Relaxed structures from a DFT study of Cr on B's site in BN (P63/mmc)

They can include metastable forms and reference structures, such as a clean host or a free molecule. Learned potentials proposed many of the starting structures, and made any amorphous part.

A periodic cell (B47CrN48, net moment 3 μB), relaxed in HSE06:
96
Lattice="3.7508 -6.4965 6.5286 -7.5016 0 6.5286 -5.001 -8.662 0" pbc="T T T"
N -3.751 -3.587 1.519
B -2.505 -2.887 1.518
N -2.522 -1.458 1.49
B -3.719 -9.41 1.619
B -2.465 -7.232 1.64
N -2.499 -5.774 1.646
B -1.254 -5.053 1.608
B -3.752 -5.022 1.631
N -1.251 -3.609 1.574
B -0.002 -2.885 1.595
N 0 -1.446 1.612
B -1.278 -0.74 1.567
N -6.363 -7.999 1.662
N -3.636 -8.009 1.752
N -5.008 -5.644 1.773
Cr -5.03 -7.245 2.659
B -3.748 -12.273 4.893
N -2.499 -11.55 4.892
N -5.001 -11.549 4.907
B -7.508 -10.107 4.915
B -2.493 -10.112 4.915
N -8.752 -9.383 4.893
N -1.249 -9.385 4.885
B -8.76 -7.942 4.918
B -1.242 -7.944 4.901
N 0.001 -7.218 4.866
B -2.495 -5.771 4.944
B 0.003 -5.775 4.881
N -1.25 -5.051 4.898
N 1.25 -5.052 4.875
B -6.254 -3.601 4.914
B -3.752 -3.602 4.917
B -1.25 -3.608 4.901
N -5.001 -2.886 4.894
N -2.501 -2.885 4.897
B -5.004 -1.441 4.882
B -5 -10.112 4.95
N -6.252 -9.384 4.962
N -3.749 -9.385 4.963
B -6.273 -7.951 5.006
B -3.727 -7.952 5
N -7.503 -7.217 4.965
N -4.999 -7.216 4.961
N -2.496 -7.218 4.957
B -7.508 -5.77 4.953
B -5.001 -5.748 5.005
N -6.252 -5.049 4.969
N -3.749 -5.049 4.966
B -0.014 -7.218 8.042
B -3.79 -13.724 8.117
N -6.255 -12.271 8.13
B -7.499 -11.552 8.131
B -5.002 -11.549 8.144
N -9.976 -10.134 8.081
N -7.491 -10.111 8.126
N -5.003 -10.103 8.138
N -2.518 -10.072 8.077
B -8.737 -9.392 8.101
B -6.247 -9.385 8.136
B -3.761 -9.367 8.11
B -1.257 -9.372 8.062
N -8.715 -7.948 8.095
N -6.242 -7.94 8.13
N -3.759 -7.928 8.119
N -1.263 -7.933 8.068
B -7.486 -7.217 8.123
B -5.002 -7.211 8.142
B -2.507 -7.213 8.105
N -7.501 -5.774 8.141
N -5.007 -5.771 8.143
N -2.515 -5.774 8.12
N -0.039 -5.776 8.052
B -3.756 -5.054 8.138
B -1.27 -5.051 8.1
B -6.256 -5.049 8.144
N -6.251 -3.611 8.134
N -3.746 -3.617 8.13
B -4.993 -2.902 8.114
N -3.759 -12.267 8.166
B -2.51 -11.51 8.164
B -7.505 -14.436 11.408
N -8.752 -13.715 11.396
N -6.252 -13.715 11.42
B -8.75 -12.275 11.412
B -6.253 -12.272 11.421
N -7.5 -11.55 11.405
N -5.001 -11.549 11.433
B -7.499 -10.108 11.401
B -5.001 -10.105 11.409
N -6.25 -9.385 11.387
N -3.75 -9.383 11.407
B -6.249 -7.941 11.389
B -3.751 -7.938 11.396
N -5 -7.218 11.386
N -2.5 -7.218 11.398
B -4.999 -5.774 11.401

A periodic cell (B47CrN48, charge -1, net moment 2 μB), relaxed in HSE06:
96
Lattice="3.7508 -6.4965 6.5286 -7.5016 0 6.5286 -5.001 -8.662 0" pbc="T T T"
B -1.276 -0.731 1.421
N -3.752 -3.594 1.619
N -1.251 -3.61 1.605
B -2.507 -2.891 1.559
B -0.002 -2.879 1.595
N 0.002 -1.439 1.575
B -3.713 -9.396 1.697
B -1.262 -5.057 1.678
B -2.485 -7.242 1.816
N -2.504 -5.777 1.799
B -3.767 -5.033 1.817
N -3.642 -8.025 1.997
N -5.022 -5.638 2.012
Cr -5.263 -7.375 2.694
B -6.247 -7.938 4.652
N -8.749 -9.38 4.844
B -3.749 -12.273 4.897
N -4.998 -11.554 4.911
N -2.5 -11.55 4.901
B -7.492 -10.103 4.867
B -5.006 -10.109 4.913
B -2.502 -10.107 4.924
N -6.246 -9.399 4.856
N -3.748 -9.383 4.944
N -1.25 -9.384 4.909
B -8.749 -7.931 4.862
B -3.728 -7.937 4.949
B -1.242 -7.94 4.922
N -7.513 -7.205 4.853
N -4.97 -7.198 4.891
N 0.005 -7.219 4.879
B -7.51 -5.777 4.917
B 0.004 -5.775 4.886
N -1.244 -5.051 4.914
N 1.251 -5.053 4.868
B -6.25 -3.609 4.918
B -3.746 -3.601 4.934
B -1.248 -3.608 4.908
N -5 -2.884 4.906
N -2.497 -2.886 4.906
B -4.996 -1.439 4.871
N -2.484 -7.214 4.978
B -4.987 -5.754 4.955
B -2.492 -5.77 4.958
N -6.251 -5.051 4.953
N -3.737 -5.041 4.987
N -2.588 -14.483 7.83
B -3.775 -13.729 7.959
N 1.23 -7.96 7.985
B -0.009 -7.218 8.015
N -0.034 -5.775 7.997
N -6.247 -12.267 8.107
N -3.746 -12.27 8.118
B -7.493 -11.548 8.117
B -4.989 -11.55 8.118
N -9.972 -10.129 8.103
N -7.486 -10.108 8.125
N -4.997 -10.101 8.13
N -2.51 -10.069 8.109
B -8.735 -9.386 8.133
B -6.242 -9.38 8.125
B -3.753 -9.367 8.106
B -1.251 -9.371 8.116
N -6.242 -7.936 8.131
N -3.756 -7.926 8.114
N -1.259 -7.93 8.082
B -7.492 -7.217 8.148
B -5.001 -7.208 8.129
B -2.504 -7.21 8.105
N -5.005 -5.767 8.137
N -2.509 -5.77 8.12
B -3.753 -5.051 8.13
B -6.258 -5.047 8.149
B -1.262 -5.048 8.081
N -6.249 -3.607 8.142
N -3.741 -3.613 8.122
B -4.99 -2.894 8.112
B -2.493 -11.51 8.24
N -8.725 -7.944 8.168
N -7.502 -5.772 8.17
B -7.504 -14.435 11.403
N -8.752 -13.715 11.391
N -6.256 -13.713 11.415
B -8.753 -12.275 11.419
B -6.256 -12.272 11.429
N -7.505 -11.549 11.423
N -5.008 -11.545 11.445
B -7.504 -10.107 11.423
B -5.002 -10.106 11.424
N -6.252 -9.385 11.404
N -3.75 -9.384 11.417
B -6.248 -7.942 11.396
B -3.749 -7.94 11.397
N -4.999 -7.22 11.38
N -2.5 -7.218 11.393
B -4.999 -5.775 11.408

A periodic cell (B47CrN48, charge -2, net moment 3 μB), relaxed in HSE06:
96
Lattice="3.7508 -6.4965 6.5286 -7.5016 0 6.5286 -5.001 -8.662 0" pbc="T T T"
B -1.288 -0.71 1.378
N -2.526 -1.459 1.5
N -0.002 -1.435 1.502
B -3.71 -9.381 1.563
N -3.754 -3.593 1.623
N -1.253 -3.605 1.603
B -2.511 -2.885 1.575
B -0.007 -2.869 1.573
N -3.637 -8.004 1.737
B -2.479 -7.241 1.693
N -2.5 -5.771 1.746
B -1.263 -5.053 1.657
B -3.775 -5.04 1.795
N -5.021 -5.646 2.01
Cr -5.25 -7.426 2.679
B -6.272 -7.926 4.517
B -3.749 -12.272 4.903
N -4.997 -11.553 4.917
N -2.499 -11.547 4.898
B -7.485 -10.102 4.893
B -5.017 -10.103 4.897
B -2.505 -10.103 4.898
N -8.749 -9.382 4.881
N -6.251 -9.403 4.856
N -3.749 -9.381 4.89
N -1.248 -9.382 4.895
B -8.748 -7.925 4.927
B -3.738 -7.93 4.895
B -1.241 -7.938 4.903
N -7.527 -7.204 4.926
N -4.975 -7.201 4.854
N -2.482 -7.213 4.94
N 0.008 -7.216 4.882
B -4.99 -5.766 4.919
B -2.491 -5.771 4.937
B 0.009 -5.772 4.89
N -6.251 -5.052 4.948
N -1.241 -5.052 4.916
N 1.254 -5.051 4.874
B -6.247 -3.615 4.918
B -3.743 -3.606 4.936
B -1.245 -3.608 4.919
N -4.997 -2.887 4.909
N -2.495 -2.892 4.928
B -4.991 -1.438 4.894
B -7.512 -5.787 4.955
N -3.737 -5.045 4.968
N -2.602 -14.48 7.704
B -3.756 -13.743 8.023
N -3.752 -12.267 8.13
B -4.987 -11.553 8.143
B -7.49 -11.549 8.139
N -9.969 -10.136 8.059
N -7.487 -10.109 8.126
N -4.997 -10.101 8.142
N -2.514 -10.072 8.118
B -8.735 -9.385 8.1
B -6.241 -9.383 8.125
B -3.754 -9.368 8.118
B -1.255 -9.376 8.136
N -8.708 -7.944 8.124
N -6.236 -7.938 8.134
N -3.755 -7.925 8.129
N -1.262 -7.934 8.13
B -7.483 -7.216 8.124
B -5.001 -7.209 8.135
B -2.504 -7.213 8.145
B -0.011 -7.216 8.097
N -5.006 -5.767 8.146
N -0.033 -5.778 8.133
B -6.258 -5.043 8.145
N -6.252 -3.602 8.132
N -3.739 -3.615 8.141
B -4.989 -2.897 8.104
N -6.249 -12.272 8.156
B -2.494 -11.521 8.25
N -7.499 -5.769 8.157
N -2.513 -5.773 8.171
B -3.755 -5.052 8.156
B -1.259 -5.055 8.166
B -7.504 -14.432 11.447
N -8.75 -13.711 11.411
B -8.753 -12.273 11.438
N -7.505 -11.545 11.446
B -7.502 -10.105 11.432
B -5 -10.106 11.445
N -6.25 -9.382 11.416
N -3.748 -9.385 11.425
B -6.244 -7.939 11.405
B -3.745 -7.94 11.415
N -4.996 -7.221 11.394
N -2.498 -7.218 11.418
B -4.995 -5.773 11.45
N -6.261 -13.709 11.474
B -6.255 -12.269 11.475
N -5.009 -11.542 11.489

A periodic cell (B47CrN48, charge +3), relaxed in HSE06 with forces of up to 0.15 eV/Å left:
96
Lattice="3.7508 -6.4965 6.5286 -7.5016 0 6.5286 -5.001 -8.662 0" pbc="T T T"
N -2.49 -5.771 1.634
B -1.221 -5.046 1.593
N -3.75 -3.594 1.605
N -1.247 -3.611 1.586
B -2.489 -2.895 1.585
B 0.011 -2.917 1.591
N -2.512 -1.454 1.596
N 0.001 -1.456 1.623
B -1.267 -0.807 1.642
B -3.727 -9.477 1.664
B -2.41 -7.194 1.67
B -3.684 -4.996 1.66
N -6.335 -7.984 1.803
N -3.67 -7.988 1.827
N -5.005 -5.68 1.824
Cr -5.008 -7.221 2.469
N -5 -7.218 4.469
B -6.295 -7.965 4.774
B -3.707 -7.966 4.774
N -2.5 -7.218 4.85
B -5.002 -5.722 4.768
N -6.252 -5.051 4.841
N -3.751 -5.052 4.844
B -3.748 -12.274 4.915
N -5.001 -11.549 4.9
N -2.498 -11.55 4.932
B -7.512 -10.111 4.902
B -5.001 -10.117 4.873
B -2.489 -10.113 4.908
N -8.752 -9.383 4.907
N -6.251 -9.383 4.853
N -3.75 -9.385 4.856
N -1.248 -9.385 4.91
B -8.763 -7.944 4.905
B -1.237 -7.945 4.899
N -7.501 -7.218 4.852
N 0.001 -7.219 4.912
B -7.512 -5.768 4.867
B -2.491 -5.769 4.868
B 0.003 -5.776 4.907
N -1.25 -5.052 4.894
N 1.25 -5.052 4.928
B -6.254 -3.595 4.893
B -3.753 -3.597 4.896
B -1.252 -3.608 4.901
N -5.002 -2.885 4.895
N -2.502 -2.886 4.903
B -5.006 -1.441 4.909
N -6.262 -12.269 8.14
B -7.512 -11.55 8.145
B -5.038 -11.528 8.128
N -7.503 -10.106 8.141
N -5.009 -10.097 8.125
N -2.514 -10.084 8.138
B -6.257 -9.377 8.133
B -3.776 -9.36 8.127
B -1.258 -9.364 8.133
N -6.246 -7.939 8.121
N -3.758 -7.931 8.122
N -1.256 -7.936 8.13
B -7.474 -7.212 8.133
B -5.003 -7.21 8.139
B -2.513 -7.21 8.135
B -0.019 -7.221 8.13
N -7.496 -5.775 8.126
N -5.002 -5.774 8.137
N -2.511 -5.776 8.141
N -0.026 -5.774 8.14
B -6.243 -5.059 8.136
B -3.756 -5.055 8.147
B -1.283 -5.043 8.139
N -6.248 -3.617 8.134
N -3.751 -3.615 8.148
B -4.993 -2.915 8.143
B -3.844 -13.683 8.178
N -3.769 -12.261 8.154
B -2.576 -11.484 8.185
N -9.989 -10.124 8.155
B -8.733 -9.395 8.151
N -8.729 -7.943 8.152
B -7.505 -14.437 11.448
B -6.253 -12.272 11.442
N -5 -11.549 11.427
B -7.496 -10.108 11.441
B -5.001 -10.102 11.43
N -6.25 -9.384 11.439
N -3.75 -9.382 11.435
B -6.248 -7.941 11.44
B -3.752 -7.938 11.442
B -5 -5.775 11.448
N -8.751 -13.715 11.463
N -6.251 -13.715 11.457
B -8.749 -12.275 11.451
N -7.5 -11.551 11.459
N -5 -7.217 11.457
N -2.501 -7.218 11.454

A periodic cell (B47CrN48, charge +3), relaxed in HSE06 with forces of up to 0.11 eV/Å left:
96
Lattice="3.7508 -6.4965 6.5286 -7.5016 0 6.5286 -5.001 -8.662 0" pbc="T T T"
B -3.733 -9.446 1.62
B -3.717 -5.01 1.643
B -1.235 -5.049 1.614
N -3.747 -3.592 1.586
N -1.25 -3.613 1.593
B -2.495 -2.891 1.582
B 0.004 -2.906 1.588
N -2.509 -1.451 1.582
N 0 -1.455 1.599
B -1.263 -0.782 1.625
B -2.432 -7.209 1.69
N -2.497 -5.775 1.66
N -5.007 -5.677 1.722
N -6.339 -7.985 1.825
N -3.663 -7.993 1.808
Cr -5 -7.2 2.555
N -5 -7.218 4.592
B -6.289 -7.962 4.837
B -3.713 -7.963 4.835
B -5.002 -5.729 4.829
B -3.75 -12.273 4.911
N -2.498 -11.551 4.917
N -4.999 -11.549 4.906
B -7.51 -10.111 4.906
B -5 -10.113 4.895
B -2.493 -10.113 4.91
N -8.753 -9.384 4.903
N -6.251 -9.385 4.885
N -3.748 -9.385 4.887
N -1.248 -9.385 4.906
B -8.762 -7.945 4.908
B -1.241 -7.945 4.906
N -7.503 -7.218 4.886
N -2.498 -7.219 4.885
N 0.002 -7.218 4.911
B -7.509 -5.77 4.889
B -2.494 -5.77 4.892
B 0.002 -5.773 4.909
N -6.253 -5.05 4.873
N -3.75 -5.05 4.878
N -1.25 -5.053 4.903
N 1.251 -5.053 4.918
B -6.253 -3.598 4.895
B -3.751 -3.598 4.9
B -1.251 -3.609 4.905
N -5.002 -2.886 4.895
N -2.5 -2.887 4.906
B -5.004 -1.443 4.901
N -6.261 -12.268 8.135
B -7.508 -11.549 8.135
B -5.025 -11.537 8.132
B -2.544 -11.505 8.14
N -9.991 -10.122 8.123
N -7.501 -10.106 8.135
N -5.008 -10.1 8.123
N -2.515 -10.085 8.103
B -8.739 -9.39 8.138
B -6.254 -9.378 8.129
B -3.768 -9.368 8.114
B -1.255 -9.372 8.111
N -6.243 -7.938 8.121
N -3.755 -7.932 8.112
N -1.255 -7.937 8.115
B -7.479 -7.214 8.134
B -5 -7.212 8.129
B -2.507 -7.213 8.12
B -0.015 -7.22 8.124
N -7.499 -5.775 8.136
N -5.005 -5.773 8.124
N -2.512 -5.774 8.125
N -0.028 -5.773 8.136
B -6.249 -5.055 8.131
B -3.757 -5.055 8.131
B -1.276 -5.045 8.129
N -6.25 -3.614 8.125
N -3.751 -3.615 8.133
B -4.997 -2.906 8.125
B -3.825 -13.695 8.194
N -3.765 -12.266 8.156
N -8.725 -7.943 8.15
B -7.504 -14.438 11.437
N -8.752 -13.715 11.439
N -6.253 -13.716 11.442
B -8.751 -12.273 11.439
B -6.253 -12.273 11.434
N -7.5 -11.55 11.438
N -5.002 -11.55 11.428
B -7.498 -10.108 11.431
B -5.002 -10.104 11.426
N -6.251 -9.384 11.428
N -3.753 -9.381 11.429
B -6.249 -7.942 11.434
B -3.751 -7.938 11.434
N -5.001 -7.218 11.444
N -2.501 -7.218 11.438
B -5.001 -5.774 11.439

A periodic cell (B47CrN48, charge -3, net moment 4 μB), relaxed in HSE06:
96
Lattice="3.7508 -6.4965 6.5286 -7.5016 0 6.5286 -5.001 -8.662 0" pbc="T T T"
N 0.012 -1.453 1.478
B -1.266 -0.666 1.488
B -3.705 -9.409 1.555
B -2.493 -7.25 1.644
B -1.267 -5.053 1.641
N -3.745 -3.568 1.624
N -1.252 -3.607 1.627
B -0.002 -2.873 1.574
N -3.639 -8.028 1.697
N -2.504 -5.776 1.672
N -5.022 -5.633 1.678
B -3.775 -5.026 1.653
B -2.5 -2.858 1.654
N -2.51 -1.434 1.684
Cr -5.388 -7.434 2.359
B -6.304 -7.975 4.3
N -4.982 -7.211 4.529
B -3.743 -7.94 4.703
B -4.994 -5.776 4.693
B -7.489 -10.104 4.847
B -5.016 -10.106 4.822
N -6.254 -9.408 4.771
N -3.747 -9.383 4.803
N -7.519 -7.21 4.769
N -2.49 -7.217 4.844
B -7.504 -5.791 4.815
B -2.489 -5.773 4.847
N -6.246 -5.053 4.781
N -3.743 -5.052 4.825
N -4.998 -11.551 4.91
B -2.5 -10.107 4.905
N -8.751 -9.38 4.871
N -1.243 -9.377 4.905
B -8.747 -7.922 4.869
B -1.234 -7.932 4.917
N -1.244 -5.052 4.912
B -6.247 -3.612 4.854
B -3.747 -3.608 4.87
B -1.243 -3.608 4.907
N -4.997 -2.884 4.88
N -2.499 -2.894 4.903
B -4.999 -1.429 4.928
B -3.749 -12.282 5.035
N -2.495 -11.543 5.012
N 0.012 -7.213 5.012
B 0.024 -5.758 5.029
N 1.243 -5.039 5.158
B 2.498 -5.772 5.677
N -2.661 -14.523 7.293
B -3.72 -13.747 8.005
N -3.754 -12.251 7.993
B -4.984 -11.552 8.088
B -2.498 -11.494 8.07
N -9.96 -10.155 8.074
N -7.486 -10.118 8.127
N -5 -10.096 8.116
N -2.522 -10.045 8.075
B -8.734 -9.396 8.102
B -6.244 -9.385 8.124
B -3.762 -9.355 8.111
B -1.253 -9.362 8.147
N -8.714 -7.953 8.107
N -6.241 -7.94 8.141
B -7.49 -7.222 8.123
N -6.248 -3.616 8.141
B -4.986 -2.913 8.123
N -6.246 -12.273 8.158
B -7.488 -11.56 8.152
N -3.761 -7.917 8.161
N -1.261 -7.924 8.207
B -5.006 -7.208 8.165
B -2.503 -7.21 8.203
B -0.001 -7.209 8.217
N -7.504 -5.776 8.154
N -5.006 -5.771 8.17
N -2.504 -5.773 8.225
N -0.013 -5.772 8.216
B -6.26 -5.051 8.163
B -3.749 -5.061 8.196
B -1.24 -5.057 8.213
N -3.737 -3.627 8.166
N -4.996 -11.542 11.428
B -4.992 -10.102 11.439
N -6.242 -9.38 11.448
N -3.741 -9.382 11.433
N -6.251 -13.702 11.493
B -6.247 -12.265 11.475
N -7.495 -11.541 11.482
B -7.493 -10.102 11.454
B -7.511 -14.414 11.626
B -8.744 -12.283 11.617
B -6.222 -7.929 11.563
B -3.756 -7.93 11.573
N -2.495 -7.21 11.555
N -4.99 -7.23 11.692
N -8.733 -13.698 11.763

A periodic cell (B47CrN48, charge -1, net moment 4 μB), relaxed in HSE06 with forces of up to 0.13 eV/Å left:
96
Lattice="3.7508 -6.4965 6.5286 -7.5016 0 6.5286 -5.001 -8.662 0" pbc="T T T"
N -2.525 -1.462 1.502
B -1.285 -0.719 1.453
B -1.255 -5.052 1.642
N -3.747 -3.584 1.571
N -1.247 -3.606 1.592
B -2.504 -2.885 1.556
B 0 -2.872 1.591
N 0 -1.438 1.57
B -3.721 -9.383 1.657
B -2.477 -7.234 1.735
N -2.493 -5.77 1.715
B -3.756 -5.026 1.698
N -4.998 -5.647 1.812
N -3.636 -8.001 1.888
Cr -5.201 -7.309 2.715
B -3.747 -12.272 4.895
N -4.999 -11.552 4.912
N -2.497 -11.548 4.895
B -7.502 -10.109 4.917
B -5.002 -10.113 4.941
B -2.497 -10.108 4.915
N -8.752 -9.383 4.895
N -6.252 -9.4 4.948
N -3.749 -9.384 4.947
N -1.248 -9.382 4.894
B -6.26 -7.952 4.884
B -8.756 -7.937 4.912
B -1.242 -7.94 4.907
N -7.51 -7.212 4.927
N -4.992 -7.214 4.935
N 0.004 -7.217 4.874
B -7.507 -5.773 4.933
B -4.992 -5.757 4.949
B -2.493 -5.771 4.937
B 0.006 -5.773 4.882
N -6.25 -5.051 4.939
N -1.245 -5.051 4.902
N 1.253 -5.05 4.869
B -6.251 -3.605 4.905
B -3.748 -3.605 4.921
B -1.248 -3.609 4.907
N -5 -2.886 4.898
N -2.499 -2.889 4.912
B -5.001 -1.44 4.89
B -3.729 -7.945 4.951
N -2.491 -7.215 4.957
N -3.743 -5.047 4.96
N -2.605 -14.49 7.846
B -3.776 -13.743 7.976
B -0.014 -7.22 8.047
N -0.045 -5.779 8.037
N -6.252 -12.272 8.125
N -3.752 -12.274 8.101
B -7.496 -11.552 8.133
B -4.991 -11.557 8.123
N -9.976 -10.127 8.098
N -7.489 -10.111 8.135
N -4.999 -10.107 8.138
N -2.515 -10.074 8.081
B -8.738 -9.388 8.125
B -6.243 -9.387 8.138
B -3.756 -9.372 8.109
B -1.254 -9.375 8.092
N -8.715 -7.946 8.135
N -6.24 -7.942 8.14
N -3.758 -7.93 8.127
N -1.265 -7.934 8.094
B -7.487 -7.218 8.14
B -5.002 -7.213 8.145
B -2.507 -7.215 8.12
N -5.006 -5.771 8.146
N -2.517 -5.774 8.137
B -3.757 -5.052 8.145
B -1.269 -5.054 8.105
N -6.249 -3.607 8.142
N -3.745 -3.615 8.134
B -4.993 -2.893 8.119
B -2.488 -11.523 8.152
N -7.497 -5.772 8.156
B -6.255 -5.046 8.151
B -7.505 -14.432 11.421
N -8.75 -13.712 11.398
N -6.253 -13.712 11.434
B -8.75 -12.273 11.422
B -6.254 -12.27 11.436
N -7.5 -11.546 11.42
N -5.002 -11.546 11.441
B -7.5 -10.105 11.415
B -5 -10.104 11.418
N -6.249 -9.382 11.399
N -3.749 -9.382 11.41
B -6.246 -7.938 11.396
B -3.749 -7.937 11.404
N -4.998 -7.218 11.387
N -2.499 -7.215 11.408
B -4.997 -5.772 11.423

A periodic cell (B47CrN48, charge -2, net moment 1 μB), relaxed in HSE06 with forces of up to 0.15 eV/Å left:
96
Lattice="3.7508 -6.4965 6.5286 -7.5016 0 6.5286 -5.001 -8.662 0" pbc="T T T"
N -6.329 -7.978 1.524
B -2.513 -2.887 1.54
N -2.52 -1.457 1.477
B -1.272 -0.714 1.53
N -3.755 -3.591 1.569
N -1.259 -3.613 1.594
B -0.009 -2.879 1.606
N 0 -1.445 1.634
B -3.715 -9.392 1.735
B -1.273 -5.061 1.661
B -2.491 -7.249 1.819
N -2.513 -5.776 1.791
B -3.783 -5.028 1.823
N -3.624 -8.035 2.052
N -5.028 -5.609 2.088
Cr -5.182 -7.325 2.91
B -6.237 -7.932 4.759
B -3.747 -12.277 4.908
N -4.996 -11.562 4.924
N -2.499 -11.555 4.902
B -7.488 -10.106 4.893
B -5.001 -10.116 4.937
B -2.51 -10.107 4.904
N -8.748 -9.38 4.867
N -6.246 -9.405 4.922
N -3.75 -9.401 4.936
N -1.252 -9.384 4.866
B -8.747 -7.929 4.903
B -3.759 -7.937 4.862
B -1.253 -7.936 4.862
N -7.517 -7.202 4.923
N -2.486 -7.213 4.884
N 0.005 -7.217 4.854
B -7.511 -5.769 4.942
B -5 -5.778 4.889
B -2.497 -5.775 4.889
B 0.004 -5.775 4.877
N -1.242 -5.054 4.89
N 1.255 -5.056 4.881
N -6.265 -5.041 4.947
N -3.737 -5.042 4.906
B -6.254 -3.613 4.897
B -3.745 -3.612 4.882
B -1.247 -3.614 4.9
N -5 -2.885 4.872
N -2.494 -2.89 4.888
B -4.993 -1.442 4.868
N -4.981 -7.203 5.056
N -1.261 -7.93 8.048
B -0.008 -7.214 8.022
N -0.035 -5.772 8.027
B -3.762 -13.729 8.075
N -6.253 -12.271 8.104
B -7.498 -11.552 8.097
B -4.992 -11.55 8.134
N -9.978 -10.135 8.085
N -7.493 -10.112 8.099
N -5.004 -10.101 8.12
N -2.517 -10.066 8.086
B -8.743 -9.389 8.104
B -6.249 -9.383 8.099
B -3.758 -9.367 8.084
B -1.255 -9.372 8.078
N -8.727 -7.949 8.127
N -6.246 -7.94 8.104
N -3.759 -7.926 8.092
B -7.498 -7.222 8.112
B -5.006 -7.211 8.097
B -2.507 -7.214 8.072
N -7.508 -5.776 8.147
N -5.013 -5.77 8.121
N -2.516 -5.773 8.092
B -3.761 -5.055 8.102
B -1.266 -5.052 8.075
B -6.265 -5.049 8.128
N -6.255 -3.609 8.134
N -3.746 -3.618 8.098
B -4.996 -2.898 8.096
N -3.755 -12.264 8.187
B -2.494 -11.505 8.285
B -7.501 -14.435 11.419
N -8.75 -13.715 11.408
N -6.256 -13.71 11.431
B -8.754 -12.274 11.427
B -6.258 -12.268 11.439
N -7.507 -11.547 11.418
B -7.508 -10.102 11.404
B -5.005 -10.101 11.42
N -6.254 -9.38 11.39
N -3.754 -9.378 11.409
B -6.25 -7.937 11.388
B -3.748 -7.938 11.399
N -4.998 -7.218 11.389
N -2.498 -7.216 11.396
B -4.996 -5.774 11.418
N -5.014 -11.539 11.453

A periodic cell (B47CrN48, charge -2, net moment 5 μB), relaxed in HSE06 with forces of up to 0.13 eV/Å left:
96
Lattice="3.7508 -6.4965 6.5286 -7.5016 0 6.5286 -5.001 -8.662 0" pbc="T T T"
N -3.752 -3.585 1.542
B -2.511 -2.884 1.546
N -2.522 -1.458 1.518
N -0.001 -1.449 1.549
B -1.276 -0.704 1.495
B -3.72 -9.385 1.605
B -1.27 -5.056 1.629
N -1.255 -3.609 1.585
B -0.007 -2.874 1.578
B -2.496 -7.248 1.668
N -2.501 -5.774 1.684
B -3.782 -5.038 1.675
N -3.645 -8.012 1.758
N -5.018 -5.641 1.818
Cr -5.164 -7.329 2.857
B -6.256 -7.942 4.839
B -3.748 -12.274 4.909
N -4.998 -11.556 4.92
N -2.499 -11.552 4.905
B -7.495 -10.106 4.929
B -5.003 -10.113 4.949
B -2.503 -10.109 4.919
N -8.75 -9.381 4.908
N -1.249 -9.383 4.888
B -8.754 -7.931 4.94
B -3.74 -7.944 4.925
B -1.245 -7.939 4.89
N -2.486 -7.214 4.924
N 0.006 -7.217 4.872
B -5 -5.764 4.934
B -2.495 -5.772 4.911
B 0.004 -5.774 4.885
N -1.245 -5.051 4.896
N 1.252 -5.053 4.881
N -3.741 -5.046 4.935
B -6.252 -3.609 4.912
B -3.748 -3.608 4.906
B -1.248 -3.609 4.907
N -5 -2.884 4.895
N -2.499 -2.89 4.911
B -4.996 -1.439 4.897
N -6.251 -9.404 4.967
N -3.748 -9.394 4.956
N -7.519 -7.207 4.969
N -4.987 -7.21 4.998
B -7.51 -5.773 4.954
N -6.259 -5.044 4.962
N -2.592 -14.476 7.939
B -3.762 -13.735 8.046
N -6.258 -12.27 8.137
N -3.763 -12.262 8.114
B -7.499 -11.551 8.137
B -4.993 -11.552 8.127
N -9.973 -10.142 8.078
N -7.493 -10.111 8.134
N -5.006 -10.1 8.139
N -2.525 -10.062 8.069
B -8.744 -9.388 8.108
B -6.248 -9.384 8.137
B -3.762 -9.364 8.107
B -1.258 -9.376 8.079
N -8.714 -7.946 8.107
N -6.241 -7.939 8.144
N -3.761 -7.922 8.132
N -1.263 -7.932 8.093
B -7.49 -7.22 8.129
B -5.005 -7.208 8.148
B -2.506 -7.215 8.124
B -0.008 -7.215 8.069
N -2.517 -5.776 8.144
N -0.044 -5.774 8.077
B -1.268 -5.052 8.123
B -6.264 -5.047 8.148
N -6.253 -3.611 8.134
N -3.745 -3.621 8.139
B -4.993 -2.901 8.113
B -2.491 -11.517 8.162
N -7.504 -5.774 8.152
N -5.011 -5.768 8.153
B -3.758 -5.057 8.15
B -7.505 -14.433 11.445
N -8.752 -13.714 11.413
B -8.753 -12.275 11.441
N -7.504 -11.548 11.425
B -7.503 -10.106 11.418
B -5.003 -10.103 11.428
N -6.253 -9.381 11.402
N -3.752 -9.381 11.419
B -6.246 -7.938 11.404
B -3.747 -7.938 11.418
N -4.997 -7.218 11.4
N -2.499 -7.216 11.417
B -4.998 -5.773 11.438
N -6.257 -13.71 11.451
B -6.255 -12.269 11.451
N -5.007 -11.543 11.456
